BaCu2GeSe4 (I222), -0.75% biaxial strain in the (001) plane | rev-vdW-DF2 | volume 26.3 Å³/atom
Ge₅C (P6̄m2) | GFN1-xTB (tight binding) | volume 20.5 Å³/atom
L12 Au₃Cu | PET-MAD-S 1.6 (machine-learned potential) | volume 16.3 Å³/atom; vs observed: volume 15.76 Å³/atom (diffraction)
scheelite LuNbO₄ (I4₁/a) | BEEF-vdW | volume 12.4 Å³/atom
BaMgAsF (P4/nmm) | DFT-PBEsol | volume 22.5 Å³/atom
pyrite PtN₂, +2.4% (001) biaxial strain | DFT-PBEsol | volume 9.6 Å³/atom
Sr₃Ca₃CoCu₂Al₃ (Cm), at a pressure of 0.5 GPa | DFT-r2SCAN | volume 30.2 Å³/atom
NaO₂F₂ (C2/m) | vdW-DF3-opt2 | volume 12.7 Å³/atom
ordered Cd₀.₅Zn₀.₅S₀.₇₅Te₀.₂₅ (R3m) | DFT-PBEsol | volume 23.9 Å³/atom
CaSnSeTe (Pmm2) | OFR2 | volume 29.3 Å³/atom
LiTaOsSi (F-43m) | DFT (LDA) | volume 13.4 Å³/atom
ordered Pb₂GeS₁.₅Se₁.₅ (C2/m) | DFT-HSE06 | volume 26.1 Å³/atom
Ti₄CN₃ (P3̄m1) | r2SCAN-L | volume 9.7 Å³/atom
ordered AlAs₀.₂Sb₀.₈ (Cm) | DFT (LDA) | volume 27.1 Å³/atom
TiMo₃ (P4/mmm) | PET-OMAD-S (machine-learned potential) | volume 15.3 Å³/atom
Ba3AsCl3 (Pm-3m) | DFT-PBEsol | volume 36.8 Å³/atom
Ba₂SrMg₂Sb₄ (C2/m) | GAM | volume 35.9 Å³/atom
Cu2CdSnSeTe3 (Cm), -3% uniaxial strain along [010] | DFT-r2SCAN | volume 28.4 Å³/atom
ordered BeCdSe₀.₅S₁.₅ (Pm) | WC | volume 19.6 Å³/atom
Tl₂Pb₂S₃ (C2/m) | rVV10 | volume 29.3 Å³/atom
LiYS₂ (P4/mmm) | DFT-r2SCAN | volume 20.2 Å³/atom
Cr₂Co (Fd3̄m) | MEAM (force field) | volume 12.9 Å³/atom
Zr₂SnS₆ (C2/m) | r2SCAN+rVV10 | volume 23.1 Å³/atom
InB3AsPSb2 (P1) | HSE12 | volume 18.1 Å³/atom